DFT results

orthorhombic SiSe2, (001) in-plane biaxial strain of -3% | r2SCAN+D3(BJ) (remark: without LO-TO splitting) | highest Γ-point phonon frequency 507 cm^-1 [expt.: unstrained SiSe2 (bulk chain structure of edge-sharing tetrahedra, Ibam): highest zone-centre phonon = 515 cm⁻¹ (Raman)]
IrPtCo6Si4 [Pm] | r2SCAN | net spin moment 0.4 μB/atom
Ba2MnB2O6 [#166] | r2SCAN+rVV10 (remark: not the ground state) | highest spin magnetic moment among all atomic sites 4.547 μ_B
ordered AlP0.2Sb0.8 [#160], (0001) in-plane biaxial strain of +1% | LDA | theoretical bandgap 0.3 eV
Zr4S5Se2Te [P3m1] | rev-vdW-DF2 | cell volume per atom 24 A^3/atom
V3Cr4 [R-3], +0.5% uniaxial strain along [0001] | PBEsol | cell volume per atom 12 A^3/atom
Hf2Pd3Ag [#99] | LDA (remark: doubtful: it includes the strain energy of another functional's geometry) | formation energy -0.7 eV per atom
Mg3BN3 [P4/mmm] | PET-MAD-S 1.6 (machine-learned potential) | shear modulus (VRH average) 54.33 GPa | aggregate Young's modulus Y (VRH) 141.3 GPa | c11 276.2 GPa | c12 25.33 GPa | c13 42.03 GPa | c33 294.4 GPa
epsilon-Co3N, treated as non-magnetic | LAK | density of states N(E) averaged over approximately EF ± 0.2 eV 1.633 states/eV per atom
SiO2 [#19], ε_biax = +2% in the (010) plane, all other strains zero | HSE06+BSE | Eb^exc of the direct-exciton ground state 1.309 eV | index of refraction n at a wavelength of 589 nm accounting for electron-hole attraction 1.542 [expt.: unstrained SiO2 (amorphous, fused silica): refractive index = 1.55 (at 200 nm); unstrained SiO2 (α-quartz, P3121): exciton binding energy = 0.6 eV (single crystal, approximate, absorption edge minus first exciton peak)]
andalusite (Al2SiO5), external pressure of 4 GPa | evGW@r2SCAN | theoretical bandgap 8.6 eV [expt.: Al2SiO5 (andalusite, Pnnm) at ambient pressure: band gap = 9.2 eV (300 K, normal-incidence specular reflectance)]
ordered TiP0.5Sb0.5 [#194], -2% [11-20] uniaxial strain | LAK | optical reflectivity at a wavelength of 589 nm 42.58 % | refractive index at a wavelength of 589 nm 3.140 | absorption index k at 589 nm 2.176 | refractive index at a wavelength of 193 nm 1.808 | absorption index k at 193 nm 2.285